First-principles data

Crystal & Space group & System & Method & Remark & Calculated direct gap Eg,dir [eV] & experimental value \\
\hline
tetragonal Cd2STe & P-4m2 & +0.75% biaxial strain in the (001) plane & HSE06@PBE & - & 1.259 & - \\
tetragonal CdZn2Se3 & I-4m2 & - & HSE06@PBE & - & 1.911 & - \\
wurtzite cadmium sulphide & P63mc & - & PBE & - & 1.111 & band gap = 2.42 eV (wurtzite, at Γ) \\
orthorhombic SnSi3 & Fmm2 & +0.5% biaxial strain in the (001) plane & r2SCAN & - & 0.482 & - \\
rock-salt BaTe & Fm-3m & - & PBE+D3(BJ) & - & 1.928 & - \\
trigonal Al2BP3 & P3m1 & -2.4% biaxial strain in the (0001) plane & GW (G0W0 from PBE) & - & 2.302 & - \\
vacancy-ordered double perovskite cesium hafnium iodide & - & - & GLLB-SC & - & 3.655 & - \\
aluminum antimonide (AlSb) & - & +5.4% shear strain between [001] and [110] & PBE & - & 0.980 & unstrained AlSb (F-43m): smallest direct gap = 2.3 eV \\
MgSnO3 & R-3 & on the lattice of MgTiO3 & HSEsol & - & 5.333 & - \\
antifluorite dimagnesium carbide & - & - & GW (G0W0 from PBE) & - & 2.195 & - \\
rhombohedral perovskite potassium niobate & - & - & GW (G0W0 from PBE) & - & 4.338 & - \\
RbN3 & P4/mmm & -1.5% biaxial strain in the (100) plane & PBEsol0 & - & 5.665 & - \\
trigonal SrMg2As2 & P-3m1 & on the lattice of SrMg2Sb2 & PBE & - & 0.794 & - \\
GaAl2NP2 & P3m1 & -1.5% biaxial strain in the (0001) plane & optB88-vdW & doubtful: the gap is so narrow that the bands may be crossed or inverted & 0.128 & - \\
NaN3 & R-3m & at 10 GPa & GW (G0W0 from PBE) & - & 7.795 & - \\
SrZn2As2 & P-3m1 & - & rVV10 & doubtful: the gap is so narrow that the bands may be crossed or inverted & 0.083 & - \\
3C-silicon carbide & - & - & PBE0 & - & 6.493 & smallest direct gap = 6.0 eV (cubic, 300 K) \\
zinc-blende aluminum phosphide & F-43m & +2.4% biaxial strain in the (001) plane & HSE06@PBE & - & 3.795 & unstrained AlP (cubic, F-43m): smallest direct gap = 3.6 eV (4.2 K, at Γ point) \\
tetragonal MgZnO2 & P-4m2 & -0.8% biaxial strain in the (100) plane & HSE06@PBE & - & 3.753 & MgZnO2 (alloy, P63mc): band gap = 4.5 eV (film) \\
La2Te2S & P-3m1 & - & HSE06@PBE & - & 2.378 & - \\
cubic boron phosphide & - & - & LDA & - & 3.427 & BP (F-43m): smallest direct gap = 4.25 eV (film, photo- and electroreflectance) \\
MgBeSe2 & P3m1 & - & mBJ & - & 3.817 & - \\
trigonal ScInGaN3 & P3m1 & +2.25% biaxial strain in the (0001) plane & GW (G0W0 from LDA) & - & 2.421 & - \\
rock-salt strontium oxide & - & at 3 GPa & GLLB-SC & - & 6.896 & SrO (Fm-3m): smallest direct gap = 5.79 eV (at X, at an unstated temperature, by optical measurements, on a single crystal) \\